At the PBE0 level, C2 Si1 Ti1 [R3m] shows a calculated band gap Eg of 2.8 eV.
At the r2SCAN level, Al3 N8 V3 [Pm] (+0.5% (100) biaxial strain) shows a calculated band gap Eg of 0.6 eV.
At the HSE06 level, Al2 O6 Sr1 Ti1 [R32] shows a calculated band gap Eg of 3.0 eV.
At the optB86b-vdW level, TiMo4Cr3N8 [P3m1] (at 2 GPa) shows a calculated band gap Eg of 0.0 eV.
At the HSE06@PBE level, Cs2Pb2Br3Cl3 [R-3m] shows a calculated band gap Eg of 2.2 eV. In the lab, CsPbBr1.5Cl1.5 (alloy, Pnma) shows a band gap of 2.6 eV (diffuse reflectance).
At the MS2 level, RuNi [P4/mmm] (on the lattice of RuIr) shows a calculated band gap Eg of 0.0 eV.
According to r2SCAN0, GeHf2O6 [C222] has a calculated band gap Eg of 6.9 eV.
According to LDA, Cr1 Mo4 N6 V1 [P3m1] has a calculated band gap Eg of 0.0 eV.
According to PBEsol, La2 Li1 Rh2 [P4/mbm] has a calculated band gap Eg of 0.0 eV.
At the HSE06@PBE level, Ag2TaSbO6 [R-3] (+3.6% shear strain between [1-100] and [0001]) shows a calculated band gap Eg of 3.3 eV.
According to vdW-DF, Ba2 O9 Sr1 Ti3 [P4mm] (+1.6% (001) biaxial strain) has a calculated band gap Eg of 1.8 eV.
At the HSEsol level, cubic BTO shows a calculated band gap Eg of 3.1 eV. In the lab, BaTiO3 (Pm-3m) shows a band gap of 3.41 eV (thermal gap from high-temperature equilibrium conductivity (above 600 C), conductivity minimum vs PO2).